Relaxed structures from a DFT study of Na on Pb's site in PbS (Fm-3m)

They can include metastable forms and reference structures, such as a clean host or a free molecule. Learned potentials proposed many of the starting structures, and made any amorphous part.

A periodic cell (NaPb26S27, charge -1), relaxed in r2SCAN+rVV10:
54
Lattice="8.9129 0 -8.9129 0 8.9129 -8.9129 8.9129 8.9129 0" pbc="T T T"
S 8.907 8.909 -14.878
Pb 11.847 8.913 -14.883
S 11.885 11.887 -14.86
S 14.849 14.852 -14.843
Pb 5.943 5.944 -11.879
S 8.916 5.926 -11.888
Pb 11.875 5.953 -11.878
S 5.936 8.915 -11.893
Pb 8.904 8.913 -11.906
S 11.908 8.912 -11.913
Pb 14.876 8.912 -11.856
Pb 5.945 11.886 -11.876
S 8.912 11.902 -11.887
Pb 11.873 11.871 -11.879
S 14.859 11.888 -11.886
S 11.891 14.849 -11.892
Pb 5.974 2.948 -8.913
Pb 11.847 2.944 -8.92
S 8.913 2.958 -8.918
S 5.94 5.935 -8.911
Pb 8.905 5.915 -8.919
S 11.885 5.925 -8.913
S 2.947 8.913 -8.918
Pb 5.917 8.913 -8.927
S 8.906 8.912 -8.914
Pb 11.899 8.914 -8.91
S 14.876 8.918 -8.91
S 5.938 11.897 -8.911
Pb 8.909 11.911 -8.914
S 11.886 11.9 -8.914
S 8.918 14.87 -8.913
Pb 11.845 14.884 -8.921
Pb 8.907 2.94 -5.98
Pb 5.944 5.948 -5.954
Pb 11.872 5.941 -5.957
Pb 14.888 8.912 -5.98
Pb 5.946 11.88 -5.954
Pb 11.871 11.882 -5.951
Pb 8.902 14.882 -5.983
S 5.931 2.974 -5.936
S 2.97 5.938 -5.944
S 8.913 5.927 -5.936
S 5.922 8.914 -5.927
Pb 8.92 8.916 -5.927
S 11.89 8.912 -5.939
S 8.909 11.897 -5.938
S 2.977 2.979 -2.982
S 5.948 5.941 -2.974
Pb 0.001 2.942 -2.94
Pb 8.908 5.969 -2.94
S 8.914 8.913 -2.949
Pb 11.839 8.915 -2.932
Na 0 0.001 -0.001
Pb 5.969 5.969 -0.003

A periodic cell (NaPb26S27, charge +1), relaxed in r2SCAN+rVV10:
54
Lattice="8.9129 0 -8.9129 0 8.9129 -8.9129 8.9129 8.9129 0" pbc="T T T"
S 8.29 8.913 -15.711
S 11.851 11.89 -14.853
Pb 11.852 8.914 -14.841
Pb 14.808 11.958 -14.811
S 14.808 14.85 -14.813
Pb 8.91 3.005 -11.893
S 8.905 5.939 -11.905
Pb 11.861 5.918 -11.868
Pb 8.95 8.913 -11.875
S 11.878 8.913 -11.877
Pb 14.83 8.913 -11.863
S 8.906 11.891 -11.901
Pb 11.862 11.908 -11.867
Pb 8.907 14.828 -11.893
S 11.884 14.874 -11.887
Pb 5.945 5.904 -11.833
Pb 5.946 11.92 -11.832
S 14.852 11.885 -11.847
S 5.948 8.909 -11.666
S 9.16 8.913 -9.165
Pb 8.945 5.871 -8.956
Pb 11.87 8.913 -8.958
Pb 8.948 11.956 -8.952
Pb 6.038 2.981 -8.858
S 8.939 3.022 -8.941
Pb 11.886 3.001 -8.914
S 5.945 5.879 -8.877
S 11.898 5.935 -8.908
S 3.142 8.91 -8.886
Pb 5.929 8.912 -8.877
S 11.902 11.888 -8.907
S 5.944 11.953 -8.875
Pb 6.031 14.843 -8.862
S 8.938 14.803 -8.941
Pb 11.883 14.822 -8.916
S 15.71 8.91 -8.294
Pb 8.856 2.986 -6.038
Pb 11.826 5.906 -5.952
Pb 8.851 14.844 -6.045
S 5.897 2.976 -5.898
S 2.932 5.942 -5.941
Pb 5.891 5.868 -5.901
S 8.874 5.873 -5.947
Pb 8.868 8.915 -5.934
S 11.656 8.917 -5.946
S 8.877 11.945 -5.949
Pb 11.828 11.923 -5.95
S 5.691 8.913 -5.699
Pb 14.583 8.914 -5.677
S 8.888 8.917 -3.143
S 2.972 2.952 -2.973
Pb 11.856 8.913 -2.954
S 5.937 5.936 -2.939
Na 0.412 0.01 -0.413

A periodic cell (NaPb63S64, charge -1), relaxed in r2SCAN+rVV10:
128
Lattice="-11.8838 0 11.8838 0 11.8838 11.8838 -11.8838 11.8838 0" pbc="T T T"
Pb -0.003 2.935 2.933
Pb -8.954 11.884 2.933
S -2.974 2.97 2.969
S -5.946 5.941 2.97
S -8.919 8.913 2.968
S -11.893 11.884 2.952
S -5.946 2.972 5.941
S -8.917 5.941 5.94
Pb -5.946 5.943 5.941
S -2.977 5.941 5.941
Pb -0.005 5.941 5.94
Pb -14.853 8.918 5.937
S -11.889 8.909 5.937
Pb -8.924 8.919 5.935
S -5.947 8.913 5.941
S -14.861 11.884 5.939
Pb -11.887 11.883 5.906
S -8.912 11.884 5.936
Pb -5.947 11.884 5.941
Pb -14.853 14.849 5.938
Pb -8.922 14.849 5.936
S -11.888 14.858 5.937
S -8.917 2.97 8.912
Pb -14.853 5.938 8.917
S -11.887 5.938 8.911
Pb -8.922 5.939 8.917
S -5.946 5.942 8.911
Pb -17.834 8.919 8.918
S -14.863 8.91 8.908
Pb -11.887 8.916 8.914
S -8.913 8.909 8.907
Pb -5.942 8.92 8.918
S -2.974 8.913 8.912
Pb -0.004 8.949 8.948
S -17.831 11.884 8.91
Pb -14.858 11.884 8.913
S -11.888 11.884 8.908
Pb -8.92 11.884 8.914
S -5.941 11.884 8.907
Pb -17.832 14.85 8.918
Pb -5.941 14.848 8.918
S -14.862 14.858 8.908
Pb -11.886 14.852 8.914
S -8.912 14.86 8.907
Pb -14.853 17.829 8.917
S -11.888 17.83 8.911
Pb -8.922 17.83 8.917
Pb -2.938 11.884 8.95
Pb -8.953 2.935 11.883
S -11.886 2.956 11.883
S -14.859 5.938 11.883
Pb -11.887 5.906 11.882
S -8.916 5.939 11.882
Pb -5.946 5.942 11.882
S -17.833 8.909 11.882
Pb -14.857 8.916 11.883
S -11.887 8.907 11.883
Pb -8.92 8.915 11.881
S -5.942 8.909 11.883
Pb -2.938 8.949 11.882
S -20.819 11.885 11.877
Pb -17.865 11.884 11.885
S -14.863 11.884 11.883
Pb -11.887 11.884 11.882
S -8.912 11.884 11.884
Pb -5.909 11.885 11.882
S -2.956 11.884 11.889
Na -0.005 11.884 11.883
Pb -2.937 14.818 11.883
S -17.832 14.859 11.882
Pb -14.856 14.852 11.883
S -11.887 14.861 11.883
Pb -8.919 14.853 11.881
S -5.941 14.86 11.883
S -14.859 17.83 11.883
S -8.916 17.83 11.882
Pb -5.946 17.826 11.882
Pb -11.887 17.862 11.883
S -11.887 20.812 11.883
Pb -8.954 20.833 11.882
Pb -14.853 5.938 14.848
Pb -8.922 5.938 14.848
Pb -17.835 8.92 14.847
Pb -5.943 8.918 14.848
Pb -2.94 11.884 14.817
Pb -17.834 14.849 14.848
Pb -5.942 14.848 14.847
Pb -14.853 17.829 14.848
Pb -8.923 17.83 14.847
Pb -11.888 20.832 14.816
S -11.889 5.938 14.853
S -14.864 8.908 14.857
Pb -11.889 8.915 14.851
S -8.914 8.91 14.857
S -17.835 11.884 14.859
Pb -14.857 11.884 14.851
S -11.886 11.884 14.858
Pb -8.916 11.884 14.855
S -5.943 11.883 14.856
S -20.802 14.855 14.852
S -14.863 14.859 14.858
Pb -11.889 14.852 14.851
S -8.913 14.858 14.857
S -17.83 17.827 14.854
S -11.889 17.829 14.854
S -14.859 20.798 14.853
Pb -14.854 8.919 17.828
S -11.889 8.909 17.828
Pb -8.923 8.918 17.828
S -14.864 11.884 17.831
S -8.915 11.884 17.827
Pb -5.947 11.884 17.825
Pb -14.852 14.848 17.829
Pb -8.923 14.849 17.828
S -17.829 14.855 17.825
S -11.887 14.859 17.828
S -20.801 17.826 17.824
Pb -17.83 17.824 17.824
S -14.861 17.826 17.824
Pb -11.889 17.826 17.824
S -17.831 20.795 17.824
Pb -11.889 11.884 17.86
S -11.881 11.883 20.814
Pb -8.952 11.883 20.831
Pb -11.888 14.818 20.833
S -14.857 14.855 20.797
S -17.829 17.826 20.794
S -20.802 20.798 20.796

A periodic cell (NaPb26S27, charge -1), relaxed in HSE06:
54
Lattice="8.9129 0 -8.9129 0 8.9129 -8.9129 8.9129 8.9129 0" pbc="T T T"
Pb 11.85 8.912 -14.883
S 11.88 11.886 -14.861
S 8.908 8.911 -14.85
S 14.851 14.852 -14.849
Pb 8.911 2.943 -11.851
Pb 5.944 5.949 -11.88
S 8.918 5.933 -11.88
Pb 11.869 5.954 -11.879
S 5.945 8.915 -11.887
Pb 8.898 8.912 -11.895
S 11.904 8.913 -11.907
Pb 14.876 8.913 -11.858
Pb 5.947 11.879 -11.876
S 8.915 11.896 -11.883
Pb 11.87 11.871 -11.878
S 14.858 11.888 -11.883
S 11.89 14.851 -11.889
Pb 5.974 2.943 -8.914
Pb 11.845 2.944 -8.919
S 8.913 2.986 -8.913
S 5.947 5.935 -8.909
Pb 8.905 5.926 -8.919
S 11.883 5.932 -8.915
S 2.975 8.913 -8.919
Pb 5.929 8.912 -8.928
S 8.91 8.914 -8.914
Pb 11.89 8.914 -8.905
S 14.846 8.915 -8.91
S 5.943 11.896 -8.911
Pb 8.909 11.901 -8.914
S 11.88 11.893 -8.917
S 8.914 14.841 -8.913
Pb 11.841 14.884 -8.921
Pb 8.907 2.942 -5.98
Pb 11.867 5.947 -5.957
Pb 5.946 5.954 -5.956
Pb 14.89 8.913 -5.983
Pb 5.948 11.873 -5.956
Pb 11.87 11.878 -5.953
Pb 8.905 14.883 -5.984
S 5.936 2.975 -5.937
S 2.97 5.939 -5.944
S 8.912 5.929 -5.942
S 5.921 8.914 -5.924
Pb 8.921 8.915 -5.937
S 11.885 8.912 -5.947
S 8.909 11.893 -5.945
S 2.976 2.976 -2.978
S 5.948 5.941 -2.968
S 8.916 8.914 -2.979
Pb 8.908 5.97 -2.941
Pb 11.84 8.914 -2.933
Pb 5.97 5.971 -0.004
Na 8.911 8.913 -0.002

A periodic cell (NaPb26S27, net moment 1 μB), relaxed in HSE06:
54
Lattice="8.9129 0 -8.9129 0 8.9129 -8.9129 8.9129 8.9129 0" pbc="T T T"
Pb 8.913 5.984 -14.885
S 8.91 8.911 -14.856
Pb 11.861 8.915 -14.878
S 11.887 11.895 -14.856
S 14.862 14.84 -14.859
S 8.909 5.918 -11.884
Pb 5.945 5.956 -11.882
Pb 11.881 5.962 -11.874
S 5.95 8.914 -11.88
Pb 8.895 8.915 -11.908
S 11.913 8.914 -11.908
Pb 14.874 8.914 -11.862
Pb 5.94 11.871 -11.887
S 8.91 11.911 -11.886
Pb 11.87 11.866 -11.881
S 14.854 11.9 -11.885
S 11.882 14.839 -11.881
Na 8.912 0.005 -8.917
S 8.913 3.006 -8.911
S 5.946 5.921 -8.918
Pb 8.914 5.934 -8.911
S 11.891 5.913 -8.91
Pb 2.937 5.985 -8.912
Pb 14.889 5.984 -8.908
S 2.968 8.909 -8.917
Pb 5.92 8.914 -8.93
S 8.912 8.913 -8.906
Pb 11.899 8.916 -8.901
S 14.859 8.914 -8.906
Pb 14.883 11.842 -8.916
S 5.941 11.911 -8.919
Pb 8.907 11.898 -8.919
S 11.885 11.904 -8.91
S 8.918 14.817 -8.91
Pb 8.905 2.935 -5.98
Pb 14.888 8.914 -5.984
Pb 5.943 11.866 -5.954
S 5.949 2.989 -5.944
S 2.976 5.922 -5.941
S 8.92 5.914 -5.938
Pb 5.95 5.963 -5.944
Pb 11.883 5.959 -5.941
S 5.926 8.915 -5.921
Pb 8.925 8.916 -5.927
S 11.884 8.91 -5.947
S 8.921 11.905 -5.941
Pb 11.878 11.874 -5.947
S 2.972 2.988 -2.971
S 5.942 5.927 -2.971
S 8.923 8.913 -2.964
Pb 8.917 5.987 -2.934
Pb 11.835 8.913 -2.931
Pb 8.908 11.84 -2.942
Pb 2.933 2.933 -0.006

A periodic cell (NaPb26S27, charge +1), relaxed in HSE06:
54
Lattice="8.9129 0 -8.9129 0 8.9129 -8.9129 8.9129 8.9129 0" pbc="T T T"
S 8.283 8.913 -15.709
S 11.858 11.893 -14.853
Pb 11.89 8.913 -14.839
Pb 14.802 11.951 -14.807
S 14.811 14.836 -14.813
Pb 8.906 3.011 -11.9
S 8.908 5.934 -11.894
Pb 11.864 5.917 -11.871
Pb 8.962 8.914 -11.857
S 11.881 8.913 -11.88
Pb 14.827 8.913 -11.899
S 8.909 11.896 -11.892
Pb 11.864 11.909 -11.871
S 14.852 11.887 -11.854
Pb 8.904 14.821 -11.902
S 11.883 14.867 -11.885
Pb 5.943 5.895 -11.826
Pb 5.945 11.93 -11.826
S 5.943 8.909 -11.674
S 9.15 8.913 -9.155
Pb 8.946 5.877 -8.957
Pb 11.852 8.913 -8.971
Pb 8.949 11.95 -8.953
Pb 6.037 2.993 -8.862
S 8.931 3.045 -8.932
Pb 11.894 3.007 -8.911
S 5.94 5.872 -8.875
S 11.891 5.93 -8.91
S 3.137 8.91 -8.887
Pb 5.91 8.912 -8.893
S 11.893 11.893 -8.909
S 5.937 11.961 -8.874
Pb 6.029 14.83 -8.868
S 8.931 14.78 -8.932
Pb 11.891 14.815 -8.913
S 15.706 8.911 -8.288
Pb 8.861 2.997 -6.036
Pb 11.819 5.896 -5.952
Pb 8.855 14.833 -6.045
S 5.899 2.99 -5.899
S 2.94 5.94 -5.94
Pb 5.886 5.875 -5.896
S 8.873 5.864 -5.939
Pb 8.884 8.915 -5.915
S 11.665 8.917 -5.941
Pb 11.82 11.932 -5.95
S 8.875 11.954 -5.941
S 5.706 8.913 -5.714
Pb 14.596 8.913 -5.69
S 8.888 8.916 -3.139
S 2.97 2.96 -2.971
Pb 11.858 8.913 -2.956
S 5.938 5.934 -2.946
Na 0.406 0.008 -0.409

A periodic cell (NaPb26S27, charge -1), relaxed in DD-RSH-CAM:
54
Lattice="8.9129 0 -8.9129 0 8.9129 -8.9129 8.9129 8.9129 0" pbc="T T T"
S 8.907 8.911 -14.856
Pb 11.851 8.912 -14.883
S 11.88 11.887 -14.861
S 14.85 14.851 -14.849
Pb 8.911 2.943 -11.851
Pb 5.944 5.948 -11.88
S 8.918 5.932 -11.881
Pb 11.87 5.953 -11.88
S 5.944 8.915 -11.887
Pb 8.898 8.912 -11.895
S 11.904 8.913 -11.907
Pb 14.877 8.914 -11.858
Pb 5.947 11.879 -11.877
S 8.916 11.897 -11.884
Pb 11.871 11.873 -11.879
S 14.858 11.889 -11.883
S 11.891 14.85 -11.89
Pb 5.975 2.943 -8.914
Pb 11.844 2.944 -8.919
S 8.913 2.98 -8.913
S 5.946 5.934 -8.909
Pb 8.905 5.925 -8.919
S 11.884 5.93 -8.916
S 2.969 8.913 -8.919
Pb 5.929 8.912 -8.927
S 8.911 8.914 -8.914
Pb 11.891 8.914 -8.905
S 14.852 8.915 -8.91
S 5.942 11.898 -8.911
Pb 8.91 11.902 -8.915
S 11.881 11.894 -8.918
S 8.913 14.847 -8.913
Pb 11.841 14.884 -8.921
Pb 8.907 2.942 -5.981
Pb 11.868 5.946 -5.957
Pb 5.945 5.953 -5.955
Pb 14.889 8.913 -5.982
Pb 5.946 11.873 -5.955
Pb 11.87 11.879 -5.953
Pb 8.905 14.883 -5.984
S 5.936 2.976 -5.937
S 2.97 5.938 -5.944
S 8.911 5.928 -5.942
S 5.921 8.914 -5.924
Pb 8.92 8.915 -5.937
S 11.885 8.912 -5.946
S 8.908 11.895 -5.945
S 2.976 2.977 -2.979
S 5.948 5.94 -2.967
S 8.917 8.914 -2.972
Pb 8.909 5.97 -2.941
Pb 11.841 8.913 -2.934
Pb 5.971 5.971 -0.003
Na 8.911 8.913 -0.002

A periodic cell (NaPb26S27, net moment 1 μB), relaxed in DD-RSH-CAM:
54
Lattice="8.9129 0 -8.9129 0 8.9129 -8.9129 8.9129 8.9129 0" pbc="T T T"
Pb 8.913 5.984 -14.886
S 8.91 8.911 -14.864
S 11.887 11.898 -14.856
S 14.861 14.838 -14.858
S 8.91 5.914 -11.885
Pb 5.945 5.957 -11.882
Pb 11.881 5.963 -11.874
S 5.948 8.914 -11.882
Pb 8.895 8.915 -11.909
S 11.915 8.915 -11.91
Pb 14.875 8.915 -11.862
Pb 5.94 11.87 -11.887
S 8.91 11.915 -11.887
Pb 11.87 11.865 -11.881
S 14.854 11.903 -11.885
S 11.883 14.837 -11.882
Na 8.912 0.005 -8.917
S 8.913 3.001 -8.911
S 5.944 5.917 -8.918
Pb 8.914 5.933 -8.911
S 11.892 5.909 -8.91
Pb 2.936 5.986 -8.912
Pb 14.89 5.985 -8.907
S 2.96 8.909 -8.917
Pb 5.919 8.915 -8.93
S 8.912 8.913 -8.906
Pb 11.901 8.916 -8.902
S 14.867 8.914 -8.906
Pb 14.884 11.842 -8.916
S 5.94 11.915 -8.919
Pb 8.907 11.899 -8.919
S 11.886 11.907 -8.91
S 8.918 14.822 -8.91
Pb 8.905 2.934 -5.98
Pb 2.947 8.915 -5.966
Pb 14.888 8.914 -5.984
Pb 5.943 11.866 -5.954
S 5.948 2.992 -5.943
S 2.976 5.92 -5.941
S 8.92 5.91 -5.937
Pb 5.95 5.963 -5.944
Pb 11.883 5.959 -5.941
S 5.924 8.915 -5.919
Pb 8.925 8.915 -5.926
S 11.886 8.91 -5.945
S 8.921 11.909 -5.939
Pb 11.878 11.873 -5.947
S 2.973 2.99 -2.971
S 5.942 5.925 -2.971
S 8.923 8.913 -2.955
Pb 8.918 5.988 -2.933
Pb 11.835 8.913 -2.931
Pb 8.908 11.839 -2.942
Pb 2.932 2.933 -0.006

A periodic cell (NaPb26S27, charge +1), relaxed in DD-RSH-CAM:
54
Lattice="8.9129 0 -8.9129 0 8.9129 -8.9129 8.9129 8.9129 0" pbc="T T T"
S 8.273 8.914 -15.705
S 11.851 11.89 -14.853
Pb 11.891 8.913 -14.838
Pb 14.804 11.958 -14.807
S 14.808 14.841 -14.81
Pb 8.908 3.009 -11.898
S 8.91 5.936 -11.901
Pb 11.863 5.911 -11.871
S 11.881 8.913 -11.88
Pb 14.826 8.913 -11.901
S 8.911 11.895 -11.897
Pb 11.864 11.916 -11.869
Pb 8.906 14.823 -11.899
S 11.881 14.874 -11.884
Pb 5.944 5.899 -11.825
Pb 8.958 8.914 -11.849
Pb 5.946 11.925 -11.825
S 14.852 11.884 -11.846
S 5.943 8.909 -11.676
S 9.14 8.913 -9.144
Pb 8.947 5.878 -8.958
Pb 11.843 8.913 -8.965
Pb 8.951 11.949 -8.954
Pb 6.042 2.997 -8.851
Pb 11.892 3.005 -8.913
S 8.935 3.054 -8.936
S 5.944 5.877 -8.876
S 11.896 5.931 -8.913
S 3.15 8.91 -8.887
Pb 5.909 8.912 -8.905
S 11.899 11.892 -8.912
S 5.942 11.957 -8.874
Pb 6.034 14.827 -8.857
S 8.934 14.771 -8.936
Pb 11.889 14.817 -8.915
S 15.703 8.91 -8.279
Pb 8.844 14.829 -6.05
Pb 8.85 3 -6.041
Pb 11.819 5.901 -5.953
Pb 11.82 11.927 -5.95
S 5.896 2.985 -5.896
S 2.932 5.943 -5.941
Pb 5.887 5.868 -5.898
S 8.874 5.869 -5.944
Pb 8.895 8.915 -5.913
S 11.667 8.918 -5.939
S 8.876 11.948 -5.947
S 5.713 8.913 -5.722
Pb 14.596 8.913 -5.691
S 8.888 8.917 -3.152
S 2.969 2.953 -2.97
Pb 11.857 8.913 -2.956
S 5.938 5.936 -2.939
Na 0.407 0.008 -0.409
